DFT results

- beta-Ge3N4 (P63/m), Ir substituting for Ge, 1 in 18: HSE06 calculated widest gap in the density of states around EF 1.665 eV, calculated E_gap (HOMO-LUMO) 1.665 eV, total spin moment ms of the cell 1 μB, maximum spin magnetic moment on a single atom 0.392 μB
- chalcopyrite MgSiP2 (I-42d), Rh_Si defect, 1 in 10: HSE06 calculated widest gap in the density of states around EF 0.559 eV, calculated E_gap (HOMO-LUMO) 0.330 eV, total spin moment ms of the cell 1 μB, maximum spin magnetic moment on a single atom 0.342 μB; vs expt.: undoped MgSiP2 (chalcopyrite, I-42d): band gap 2.34 eV (UV-vis-NIR transmittance)
- chalcopyrite CuAlSe2 (I-42d), In substituting for Al, 1 in 8: r2SCAN calculated widest gap in the density of states around EF 1.220 eV, calculated E_gap (HOMO-LUMO) 1.220 eV; vs expt.: undoped CuAlSe2 (I-42d): band gap 2.65 eV
- zircon-type LuVO4 (I41/amd), Li substituting for V, 1 in 6: HSE06 (remark: doubtful) calculated widest gap in the density of states around EF 2.518 eV; vs expt.: LuVO4 (I41/amd): optical gap 3.76 eV (at an unstated temperature, by optical absorption, on a single crystal)
- B-type Sc2O3 (C2/m), P_O defect (site 3 of 5), 1 in 27: r²SCAN0 (remark: doubtful) calculated widest gap in the density of states around EF 2.467 eV; vs expt.: undoped Sc2O3 (Ia-3): band gap 5.7 eV
- AuAgF5 (C2/c), Zn_Ag defect, 1 in 4: HSE06+D3(BJ) (remark: doubtful) calculated widest gap in the density of states around EF 2.365 eV
- LuNbN2 (P63/mmc), neutral Lu vacancy, 32-atom cell: HSE06 calculated widest gap in the density of states around EF 0.236 eV, calculated E_gap (HOMO-LUMO) 0.000 eV
- beta-Al2TiO5 (Cmcm): GW (G0W0@r²SCAN) calculated widest gap in the density of states around EF 5.670 eV, calculated E_gap (HOMO-LUMO) 5.670 eV
- ZrMoO5 (C2/c), Cl substituting for O (site 2 of 3), 1 in 20: mTASK calculated widest gap in the density of states around EF 1.702 eV, calculated E_gap (HOMO-LUMO) 1.211 eV
- gamma-WO3, Pb_W defect (site 2 of 2), 1 in 8: vdW-DF-cx (remark: doubtful: the moment doesn't fit the electron count, so bands are partly filled on this k-mesh) calculated widest gap in the density of states around EF 1.346 eV, calculated E_gap (HOMO-LUMO) 0.000 eV; vs expt.: undoped WO3 (P21/c): band gap 2.6 eV (bulk)
- CaV2O5 (Pmmn), S_O defect (next to 1 V), 1 in 20: HSE06 (remark: not the ground state) calculated widest gap in the density of states around EF 2.680 eV, calculated E_gap (HOMO-LUMO) 2.680 eV, total spin moment ms of the cell 8 μB, maximum spin magnetic moment on a single atom 0.928 μB
- Hf3SiO8 (P-43m), Sb_Si defect, 1 in 4: HISS calculated widest gap in the density of states around EF 3.746 eV, calculated E_gap (HOMO-LUMO) 1.806 eV, total spin moment ms of the cell 1 μB, maximum spin magnetic moment on a single atom 0.221 μB
- MgZn3O4 (I4/mmm), neutral V_O defect (next to 2 Mg and 4 Zn), 40-atom cell: HSE06 calculated widest gap in the density of states around EF 2.381 eV, calculated E_gap (HOMO-LUMO) 2.381 eV; vs expt.: Mg0.25Zn0.75O (alloy, wurtzite, P63mc): band gap 3.8 eV (film, 300 K, optical absorption)
- Li7VN4 (P42/nmc), neutral Vac_Li defect (next to 4 Li, 4 N and 2 V), 48-atom cell: GAM calculated widest gap in the density of states around EF 2.352 eV, calculated E_gap (HOMO-LUMO) 0.000 eV
- Cs2AgIrCl6 (Fm-3m), neutral Cu interstitial, 30-atom cell: HSE06 calculated widest gap in the density of states around EF 1.806 eV, calculated E_gap (HOMO-LUMO) 0.000 eV
- AgFeZr2F11 (C2/m): WC calculated widest gap in the density of states around EF 1.837 eV, calculated E_gap (HOMO-LUMO) 0.182 eV
- orthorhombic LaGaO3 (Pnma): LDA calculated widest gap in the density of states around EF 3.614 eV, calculated E_gap (HOMO-LUMO) 3.614 eV; vs expt.: band gap 4.4 eV (orthorhombic perovskite)
- B4PAsSb2 (Pmm2), neutral P_i defect, 64-atom cell: PBEsol calculated widest gap in the density of states around EF 0.556 eV, calculated E_gap (HOMO-LUMO) 0.000 eV
- chalcopyrite ZnSiAs2 (I-42d): mBEEF calculated widest gap in the density of states around EF 1.663 eV, calculated E_gap (HOMO-LUMO) 1.663 eV; vs expt.: band gap 1.7 eV
- In2Ga3AlN6 (R3), neutral Ga_In defect (site 1 of 2), 24-atom cell: WC calculated widest gap in the density of states around EF 1.376 eV, calculated E_gap (HOMO-LUMO) 1.376 eV
- ZnBi2O6 (P-31m): HSE06 calculated widest gap in the density of states around EF 1.167 eV, calculated E_gap (HOMO-LUMO) 1.167 eV; vs expt.: ZnBi2O6 (P42/mnm): optical gap 1.7 eV (diffuse reflectance)
- Mg4Cd4S2AsTe5 (P2), middle pair: PBEsol (remark: doubtful: the moment doesn't fit the electron count, so bands are partly filled on this k-mesh) calculated widest gap in the density of states around EF 0.902 eV, calculated E_gap (HOMO-LUMO) 0.000 eV
- Na2ZrSe3 (C2/m): r2SCAN calculated widest gap in the density of states around EF 1.681 eV, calculated E_gap (HOMO-LUMO) 1.681 eV
- fergusonite YNbO4 (C2/c): HSE06 calculated widest gap in the density of states around EF 5.231 eV, calculated E_gap (HOMO-LUMO) 5.231 eV; vs expt.: band gap 4.4 eV (transmittance)
- RbNaPtAs2 (Cmcm), Si_As defect, 1 in 16: HSE06 calculated widest gap in the density of states around EF 0.426 eV, calculated E_gap (HOMO-LUMO) 0.000 eV
- CdZn3Sn2O8 (R-3m), neutral Cd_Zn defect, 28-atom cell: PBEsol (remark: doubtful) calculated widest gap in the density of states around EF 0.457 eV
- GeSi2 (P21/m): LDA calculated widest gap in the density of states around EF 0.382 eV, calculated E_gap (HOMO-LUMO) 0.382 eV
- MnCd7As16 (C2), far pair: r²SCAN+rVV10 calculated widest gap in the density of states around EF 0.531 eV, calculated E_gap (HOMO-LUMO) 0.531 eV
- InGa7P5As3 (Cm), neutral In_As defect (site 2 of 3), 32-atom cell: HSE06 calculated widest gap in the density of states around EF 0.223 eV, calculated E_gap (HOMO-LUMO) 0.000 eV
- HP2-SiS2, Ru_Si defect (site 1 of 3), 1 in 12: optB88-vdW calculated widest gap in the density of states around EF 0.725 eV, calculated E_gap (HOMO-LUMO) 0.725 eV
- La3AgO6 (P2/m), Ra_La defect (6-fold site), 1 in 12: r²SCAN+D3(BJ) calculated widest gap in the density of states around EF 1.306 eV, calculated E_gap (HOMO-LUMO) 0.000 eV
- Ge5Si3 (Pm): HSE06 calculated widest gap in the density of states around EF 0.848 eV, calculated E_gap (HOMO-LUMO) 0.848 eV